First-principles data

In6Se5S (Cm, No. 8) | PBE+D3(BJ) | volume: 28.8 A^3/atom
ScTaO4 (Cmmm) | GGA-PBEsol | volume: 11.8 A^3/atom
Pd4Se (P-421c, No. 114) | MACE-MPA-0 (machine-learned potential) | volume: 16.1 A^3/atom
Fe2Ni2Tl2TeS3 (C2) | GGA-PBEsol (remark: not the ground state) | volume: 18.9 A^3/atom
Ga3As2Sb (Imm2) | r²SCAN | volume: 24.7 A^3/atom
CaSrN (P2/m, No. 10) | GGA-PBEsol | volume: 26.0 A^3/atom
TiGe2O6 (C2/c, No. 15) | GGA-PBEsol | volume: 12.9 A^3/atom
Nb3TaN4 (C2, No. 5) | r²SCAN | volume: 10.9 A^3/atom
Sn4S5Te3 (R3m, No. 160) | r²SCAN | volume: 27.9 A^3/atom
RuFeBi2O6 (R3, No. 146) | PET-OMat-S (machine-learned potential) | volume: 13.2 A^3/atom
zinc-blende AlAs (F-43m, No. 216) | vdW-DF | volume: 24.7 A^3/atom [experiment: volume = 22.67 Å³/atom (diffraction)]
hexagonal AlPdY (P-62m, No. 189) | GGA-PBE | volume: 20.1 A^3/atom
Ca7Sr (P-6m2, No. 187) | r²SCAN | volume: 45.0 A^3/atom
In3GaAlSb5 (Pm) | r²SCAN | volume: 32.7 A^3/atom
NaKSe (F-43m, No. 216) | GGA-PBEsol | volume: 31.7 A^3/atom [experiment: NaKSe (Pnma): volume = 28.00 Å³/atom (diffraction)]
HfZrO4 (P21) | GGA-PBE | volume: 11.9 A^3/atom
cubic CsO4Cl | GGA-PBE | volume: 22.0 A^3/atom [experiment: volume = 21.01 Å³/atom (diffraction)]
BiPd2SrP (Fmm2, No. 42) | SCAN | volume: 21.7 A^3/atom
AlInSb2 (P-4m2, No. 115) | DFT-LDA | volume: 30.7 A^3/atom
MgZn3O4 (R-3m) | rigid-ion Morse (force field) | volume: 9.2 A^3/atom
NbTaYLaO8 (C2, No. 5) | GGA-PBE | volume: 13.4 A^3/atom
HfSnSe2S2 (P1) | GGA-PBEsol | volume: 21.4 A^3/atom
ZnCd3SeS3 (Pmm2, No. 25) | PET-OMat-S+D3(BJ) (machine-learned potential) | volume: 24.5 A^3/atom
AgCuBr2 (P-4m2, No. 115) | GGA-PBE | volume: 27.1 A^3/atom
Na2Ag2OTe (Cmm2, No. 35) | SevenNet-0 (machine-learned potential) (remark: doubtful: it relaxed to a cell whose proportions differ from the given one's by over 8%) | volume: 28.3 A^3/atom
SnCa2O4 (Pbam, No. 55) | MACE-MPA-0 (machine-learned potential) | volume: 13.5 A^3/atom [experiment: volume = 13.02 Å³/atom (diffraction)]
PbSi3C3Sn (R3m) | optB88-vdW | volume: 15.7 A^3/atom
Nb2O5 (Pmmn, No. 59) | GGA-PBEsol | volume: 13.9 A^3/atom [experiment: Nb2O5 (C2/c): volume = 11.91 Å³/atom (diffraction)]
FeMo (Cmme, No. 67) | EAM (force field) | volume: 13.9 A^3/atom
LiNa3Cl4 (Pm-3m, No. 221) | PET-MAD-S 1.6+D3(BJ) (machine-learned potential) | volume: 20.3 A^3/atom
ScAlAs2 (R-3m) | GGA-PBE | volume: 19.7 A^3/atom
HfZrC2 (P-6m2) | r²SCAN | volume: 12.7 A^3/atom